Simulation summary

* CrLiSiO<sub>4</sub> in No. 62: PBE+U volume 10.0 Å³ per atom
* NbYO<sub>4</sub> in No. 115: revTPSS computed E<sub>g</sub> (direct) 2.098 eV; vs observed: NbYO4 (C2/c): band gap 4.1 eV (powder, absorption edge and luminescence excitation)
* PtCo<sub>2</sub>Ru<sub>2</sub>Si<sub>10</sub> in No. 160: MACE-MPA-0 (machine-learned potential) G<sub>H</sub> 19.26 GPa, E<sub>Hill</sub> 55.58 GPa, stiffness matrix element C11 189.9 GPa, stiffness matrix element C12 134.1 GPa, stiffness matrix element C13 148.6 GPa, stiffness matrix element C33 227.0 GPa
* ordered In<sub>0.5</sub>GaAl<sub>0.5</sub>O<sub>3</sub> in No. 8, (001) biaxial strain, ε = +0.8%: SevenNet-l3i5 (machine-learned potential) strain energy E<sub>s</sub> 1.080 meV/atom, average in-plane stress (tensile positive) 1.870 GPa